Calculated properties

YVO4 in I41/amd, +1.5% uniaxial strain along [001] by GGA-PBEsol (remark: without LO-TO splitting) → top zone-centre optical mode 894 1/cm; vs expt.: unstrained YVO4 (I41/amd): highest zone-centre phonon = 890 cm⁻¹ (spontaneous Raman)
Pt₄AlGa₃ in Im3̄m by GGA-PBEsol → compression modulus 194 GPa
InGa₂BAs₄ in R3m by PET-MAD-S 1.6 (machine-learned potential) → min. optical phonon freq. at Γ (imag. as negative) 43.41 1/cm
indium antimonide in Cmcm by r2SCAN-L → atomic volume 29.0 Å³ per atom; vs expt.: InSb (F-43m): volume = 34.12 Å³/atom (diffraction)
In2Al5As6P in R3m by DFT-LDA → calculated E_g (direct) 1.004 eV
Mg₃Zr₂ in R3̄m by SevenNet-l3i5 (machine-learned potential) → E_form 0.03 eV per atom
ZnCd₃In₂P₂N₈ in P1 by r2SCAN+D4 → CBM effective mass 0.21 m_e
Cu3Au-type PtNi₃, ε_biax = +1% in the (110) plane by PET-OMat-S (machine-learned potential) → strain-induced change in total energy 2.824 meV/atom, mean in-plane stress (negative in compression) 3.721 GPa
WPt₃In₂ in P4/mmm by GGA-PBEsol → compression modulus 196 GPa
CdHgIn₂F₁₀ in P1̄ by HSE → CBM effective mass 0.48 m_e
Mg₃CuAg₂ in P4/mmm, at the lattice parameters of Mg₃AuAg₂ by r²SCAN → ρ × λ parallel to the c axis 10.15 10⁻¹⁶ Ω m²
Sn4S3Se in P4/mmm by r²SCAN → calculated density 5.371 g/cm³, mean nearest-neighbour distance 2.899 angstrom, unit-cell edge length a 4.137 angstrom, length of lattice vector c 11.74 angstrom, mean Sn-site bond distance (CN = 6) 2.929 angstrom